First-principles data

| Crystal | Symmetry | System | Method | Theoretical band gap [eV] | expt. |
|---|---|---|---|---|---|
| 2H-LiNbS2 | P63/mmc | at 12 GPa | GW (G0W0 from PBE) | 1.04 | - |
| K$_2$ClF | P4/mmm | - | HSE06@PBE | 6.97 | - |
| Cu$_2$La | P6/mmm | - | DFT (PBE) | 0.00 | - |
| LaAlGe | P4/nmm | - | WC | 0.00 | LaAlGe (body-centred tetragonal, LaPtSi type, I41md): band gap 0 eV (metallic, no gap) |
| AgSbTe2 | R-3m | - | hybrid DFT (HSE06) | 0.00 | AgSbTe2 (Fm-3m): band gap 0.01 eV (very narrow gap, indirect) |
| lithium fluoride | Fm-3m | - | HSE06@PBE | 11.44 | band gap 14.2 eV (single crystal, direct) |
| defect chalcopyrite cadmium selenogallate | - | - | PBE0@PBE | 2.97 | band gap 2.43 eV (single crystal, photoelectric measurements) |
| Na3As-type trilithium phosphide | - | (0001) in-plane biaxial strain of +1% | PBE0 | 1.99 | - |
| BN | P-6m2 | -2% biaxial strain in the (0001) plane | LDA (VWN) | 4.26 | unstrained BN (P-6m2): optical gap 6.04 eV (deep-UV cryogenic micro-photoluminescence of the exciton) |
| AuLuGe | P6$_3$mc | at a pressure of 4 GPa | RPBE | 0.00 | - |
| beta-cristobalite SiO2 | I-42d | +1% uniaxial strain along [001] | GW (G0W0 from PBE) | 8.91 | unstrained SiO2 (phase not stated): band gap 9.0 eV (300 K) |
| D022 niobium trialuminide | I4/mmm | - | DFT (r2SCAN) | 0.00 | NbAl3 (tI8 (Al3Ti type), I4/mmm): band gap 0 eV (a metal, no gap) |
| cubic tripotassium antimonide | - | - | PBE+D3(BJ) | 0.95 | band gap 1.4 eV (cubic, p-type) |
| CdZnTe$_2$ | P-4m2 | - | HSE06@PBE | 1.69 | - |
| Al$_2$PAs | P-4m2 | (001) in-plane biaxial strain of +4.5% | HSEsol | 1.61 | - |
| GaB$_2$N$_2$P | I-4m2 | lattice parameters set to AlB$_2$N$_2$P values | DFT (PBE) | 0.81 | - |
| B1 strontium monosulfide | - | - | GW (G0W0 from PBEsol) | 3.85 | band gap 4.1 eV (298 K) |
| ZnBeSeTe | R3m | +3% uniaxial strain parallel to [0001] | WC | 1.29 | - |
| Ti$_2$CS MAX phase | - | - | DFT (PBEsol) | 0.00 | band gap 0 eV (MAX phase, a metal, no gap) |
| half-Heusler NiZrGe | - | - | vdW-DF2 | 0.65 | - |
| Ni$_2$LaSi$_2$ | I4/mmm | - | revPBE | 0.00 | - |
| fluorite-type strontium dichloride | - | -1.5% uniaxial strain parallel to [111] | GW (G0W0 from PBE) | 7.68 | unstrained SrCl2 (Fm-3m): band gap 7.5 eV |
| carbon | Fd-3m | at a pressure of 12 GPa | HSE06@PBE | 5.34 | C (diamond, Fd-3m) at ambient pressure: band gap 5.47 eV |
| WC-type molybdenum monophosphide | - | -1.5% uniaxial strain parallel to [11-20] | DFT (PBE) | 0.00 | unstrained MoP (P-6m2): band gap 0 eV (a metal, no gap) |
| rock-salt RbBr | Fm-3m | - | HSE06@PBE | 5.47 | band gap 7.2 eV (NaCl structure) |
| Li$_2$AgAu | Fm-3m | lattice parameters set to AuAgZn$_2$ values | DFT (LDA) | 0.00 | - |
| TiHfC$_2$ | P4/nmm | - | DFT (PBE) | 0.00 | - |
| Mg$_2$CaAs$_2$ | P-3m1 | at a pressure of 1 GPa | HSE06@PBE | 1.91 | - |
| Ga$_3$AlP$_4$ | P-43m | - | HSE06+D3(BJ) | 2.27 | - |
| half-Heusler NiTiSi | - | - | hybrid DFT (HSE06) | 1.09 | - |
| Cu$_2$Sc | I4/mmm | - | DFT (LDA) | 0.00 | - |
| Al$_2$CuCo | Fm-3m | lattice parameters set to RhCuAl$_2$ values | DFT (r2SCAN) | 0.00 | - |